Simulation summary

With DFT (PBEsol), we obtain for tetragonal zirconium titanate in I-4m2 ((001) in-plane biaxial strain of +2%, no out-of-plane cell relaxation) (remark: without LO-TO splitting) a top zone-centre optical mode of 601 cm^-1. Measurements on unstrained ZrTiO4 (alloy, Pbcn) find a highest zone-centre phonon of 799 cm⁻¹ (Raman spectroscopy).

Calculations on rhombohedral ZnCdO2 in R3m (+3% biaxial strain parallel to (10-10)) with DFT (PBE) (remark: without LO-TO splitting) yield a top zone-centre optical mode of 488 cm^-1.

With DFT (PBEsol), we obtain for tetragonal Sn2In2Au in I4mm (remark: without LO-TO splitting) a top zone-centre optical mode of 123 cm^-1.

With r2SCAN meta-GGA, we obtain for hexagonal Sc2BeP2Te in P-6m2 (fixed BeSc2P2Se cell) (remark: without LO-TO splitting) a top zone-centre optical mode of 980 cm^-1.

Calculations on orthorhombic RbTeSeO6 in Imma with SevenNet-l3i5 (machine-learned potential) (remark: without LO-TO splitting) yield a top zone-centre optical mode of 544 cm^-1.

With PET-OMat-S+D3(BJ) (machine-learned potential), we obtain for SnPtS4 in P3m1 (remark: without LO-TO splitting) a top zone-centre optical mode of 352 cm^-1.

With BLYP+D3(BJ), we obtain for tetragonal Na4H3F in P4/mmm (remark: without LO-TO splitting) a top zone-centre optical mode of 1008 cm^-1.

Calculations on cubic Fe2Hf in Fd-3m with SevenNet-l3i5 (machine-learned potential) (remark: without LO-TO splitting) yield a top zone-centre optical mode of 355 cm^-1.